{"formula": "RbAu(IO3)4", "sg": "C2, monoclinic", "xc": "r²SCAN", "calculated minimum vertical gap between the valence and conduction bands [eV]": 2.72, "measured": "band gap 2.5 eV"}
{"formula": "TiH2", "sg": "P-62m, hexagonal", "xc": "r²SCAN", "calculated density [g/cc]": 4.00, "energy above the convex hull of competing phases [meV atom⁻¹]": 162, "cohesive energy [eV atom⁻¹]": 3.50, "Fermi-level density of states [per eV per atom]": 0.37, "measured": "TiH2 (fcc, Fm-3m): density 3.752 g/cm³; TiH2 (phase not stated): cohesive energy 3.59 eV per atom"}
{"formula": "Na3AuTe", "sg": "P4/nmm, tetragonal", "xc": "the learned potential PET-MAD, at its own relaxed structure and not DFT's", "volume V from ML-potential-only geometry optimization [A^3/atom]": 27.52, "formation energy ΔEf predicted by a machine-learned interatomic potential (MLIP) for its own relaxed structure [eV atom⁻¹]": -0.753, "energy above the convex hull after relaxation with a machine-learned potential alone [meV atom⁻¹]": 67}
{"formula": "TlGeI2Cl", "sg": "Cm", "xc": "r²SCAN", "high-frequency dielectric constant": 7.86}
{"formula": "monoclinic AgO", "xc": "r²SCAN", "calculated density [g/cc]": 7.60, "energy above the convex hull of competing phases [meV atom⁻¹]": -36, "cohesive energy [eV atom⁻¹]": 3.01, "measured": "density 7.4 g/cm³ (pycnometer)"}
{"formula": "Be2AlAsSe2", "sg": "Pmn21, orthorhombic", "xc": "HSE", "calculated VBM–CBM gap [eV]": 2.02}
{"formula": "ZrTi2S6", "sg": "C2/m, monoclinic", "xc": "r²SCAN+rVV10", "magnetic moment per atom [Bohr magnetons per atom]": 0.00}
{"formula": "K2LaClF4", "sg": "P4/mmm, tetragonal", "xc": "GGA-PBEsol", "PBEsol (∂P/∂T)_V at 300 K [MPa/K]": 3.18, "adiabatic temperature rise per unit pressure at 300 K (PBEsol) [K/GPa]": 14.6}
{"formula": "Y2ON", "sg": "R-3m, rhombohedral", "xc": "r²SCAN", "formation energy [eV atom⁻¹]": -2.59}
{"formula": "NASICON-type NaZr2(PO4)3", "xc": "r²SCAN+rVV10", "formation energy [eV atom⁻¹]": -2.97}
{"formula": "PaHfPt4", "sg": "I4mm", "xc": "r²SCAN", "calculated density [g/cc]": 17.72, "cohesive energy [eV atom⁻¹]": 7.06, "Fermi-level density of states [per eV per atom]": 0.332}
{"formula": "GaSi2P", "sg": "R3m", "xc": "HSE", "calculated VBM–CBM gap [eV]": 1.48}